Simulation summary

Formula & Symmetry & Case & Theory & Remark & Highest-frequency Γ mode without LO–TO splitting [1/cm] & experiment \\
\hline
LaFe2Ge2 (lanthanum iron germanide) & I4/mmm, tetragonal & - & MACE-MPA-0 (machine-learned potential) & without LO-TO splitting & 251 & - \\
InPb intermetallic & P4/mmm, tetragonal & constrained to the InSn lattice & SevenNet-0 (machine-learned potential) & without LO-TO splitting & 75 & - \\
SrPdSn2Si (strontium palladium tin silicide) & I4mm, tetragonal & - & PBEsol & without LO-TO splitting & 333 & - \\
ScInSb2Se6 & R3m & - & r²SCAN+rVV10 & without LO-TO splitting & 271 & - \\
NbPd4 intermetallic & I4/m, tetragonal & biaxially strained by -0.5% in the (001) plane & PBEsol & without LO-TO splitting & 204 & - \\
LaHgAsO & P4/nmm, tetragonal & - & MACE-MPA-0 (machine-learned potential) & without LO-TO splitting & 349 & - \\
CrB-type YGe & Cmcm & - & HSE06 & without LO-TO splitting & 212 & - \\
Be2CdZn2Te5 (beryllium cadmium zinc telluride) & I-4m2, tetragonal & - & HSEsol & without LO-TO splitting & 493 & - \\
TiNbNi2Zn2 intermetallic & P-3m1, trigonal & -1% uniaxial strain parallel to [1-100] & PBEsol & without LO-TO splitting & 318 & - \\
Na2BaSrSb2 (sodium barium strontium antimonide) & P-4m2, tetragonal & constrained to the Na2BaSrAs2 lattice & HSE06 & without LO-TO splitting & 192 & - \\
CaYPt2 intermetallic & P4/mmm, tetragonal & - & HSE06 & without LO-TO splitting & 229 & - \\
wurtzite AlP & - & - & r²SCAN & without LO-TO splitting & 439 & - \\
Ta2Fe3Mn intermetallic & R-3m, rhombohedral & - & PBEsol & doubtful; without LO-TO splitting & 323 & - \\
alpha-Pt2Si & - & +1.8% [110]/[001] shear strain & HISS & without LO-TO splitting & 345 & - \\
Hg3Zn2Se5 & Imm2 & - & PET-MAD-S 1.6 (machine-learned potential) & without LO-TO splitting & 211 & - \\
Ge3S4Se2 & C2/m, monoclinic & - & rev-vdW-DF2 & without LO-TO splitting & 347 & - \\
Sn2SiSe6 & R-3 & on the lattice of Sn2GeSe6 & r²SCAN+D3(BJ) & without LO-TO splitting & 345 & - \\
AgCNS & C2/c, monoclinic & +3% [010]/[100] shear strain & PBEsol & without LO-TO splitting & 2141 & unstrained AgCNS (C2/c): highest zone-centre phonon = 2150 cm⁻¹ (powder, Raman) \\
Rb5KO2Te & P4/mmm, tetragonal & - & PBEsol & without LO-TO splitting & 290 & - \\
PbTe3 & P4/mmm & - & PET-OMAD-S (machine-learned potential) & without LO-TO splitting & 128 & - \\
LuMoO4Br & P-1, triclinic & - & HSE06 & without LO-TO splitting & 990 & - \\
CuIn intermetallic & P63/mmc, hexagonal & - & PBEsol & without LO-TO splitting & 244 & - \\
Hg6ZnS2Se5 & R3m & +2.25% shear strain between [0001] and [1-100] & Stillinger-Weber (force field) & without LO-TO splitting & 340 & - \\
RbBa2TaO5 & Immm & - & r²SCAN+D3(BJ) & without LO-TO splitting & 688 & - \\